Simulation summary

orthorhombic Na4Mg2SeS3 (space group Amm2) by r²SCAN → atomic volume 25 Å3/atom
tetragonal Li2ClF (space group P4/mmm) by r²SCAN → atomic volume 13 Å3/atom
orthorhombic BeBrCl (space group Ima2) by PET-OMat-S+D3(BJ) (machine-learned potential) → atomic volume 24 Å3/atom
monoclinic Mg2CdSnO4 (space group Pm), pressurized to 2 GPa by rev-vdW-DF2 → atomic volume 13 Å3/atom
orthorhombic Co3Ir (space group Pmm2) by PBEsol → atomic volume 11 Å3/atom
rhombohedral ordered GeSe0.4Te0.6 (space group R-3m) by PBEsol → atomic volume 24 Å3/atom
cubic RuW7 (space group Im-3m), +1.6% [111] uniaxial strain by PBE → atomic volume 16 Å3/atom
rhombohedral Al4C2Sn (space group R3m) by PET-MAD-S 1.6 (machine-learned potential) → atomic volume 15 Å3/atom
orthorhombic La2IrSn4 (space group Amm2), +2% equibiaxial strain in (010) by PBEsol → atomic volume 27 Å3/atom
tetragonal Ba2TiTaO6 (space group P4/mmm), -1.2% equibiaxial strain in (100) by MACE-MPA-0 (machine-learned potential) → atomic volume 14 Å3/atom
zinc blende CoN, -1.2% [111] uniaxial strain by LDA → atomic volume 9 Å3/atom
CdZnSSe (space group P3m1) by MACE-MPA-0 (machine-learned potential) → atomic volume 25 Å3/atom
α-cristobalite AlPO4 by SevenNet-l3i5 (machine-learned potential) → atomic volume 16 Å3/atom [observed: AlPO4 (P3221): volume 12.88 Å³/atom (298 K, diffraction)]
monoclinic Cd2As3I (space group C2/c) by PET-MAD-S 1.6 (machine-learned potential) → atomic volume 27 Å3/atom [observed: volume 26.35 Å³/atom (diffraction)]
Heusler VNi2Sn (space group Fm-3m) by PBE → atomic volume 14 Å3/atom [observed: volume 13.74 Å³/atom (diffraction)]
monoclinic ordered Si0.5Sn0.5 (space group Cm), -0.75% equibiaxial strain in (001) by PBEsol → atomic volume 26 Å3/atom
monteponite (CdO) by PBE+U → atomic volume 14 Å3/atom [observed: volume 12.94 Å³/atom (diffraction)]
trigonal Ge2Sc2Se5 (space group P-3m1) by rev-vdW-DF2 → atomic volume 23 Å3/atom
trigonal Ti3Mo3Al2C4 (space group P-3m1), pressurized to 12 GPa by r²SCAN → atomic volume 12 Å3/atom
CsMnSb (space group P4/nmm) by PBE+U → atomic volume 37 Å3/atom
tetragonal ThPd2Ge2 (space group I4/mmm) by PET-OMat-S (machine-learned potential) → atomic volume 19 Å3/atom
TiMo (space group Cmmm) by SevenNet-l3i5 (machine-learned potential) → atomic volume 16 Å3/atom
w-BN (space group P6_3mc), -1.2% equibiaxial strain in (0001) by PBE+D4 → atomic volume 6 Å3/atom [observed: unstrained BN (F-43m): volume 5.91 Å³/atom (diffraction)]
MnCoNi6 (space group P4/mmm), +2% uniaxial strain along [001] by MEAM (force field) → atomic volume 11 Å3/atom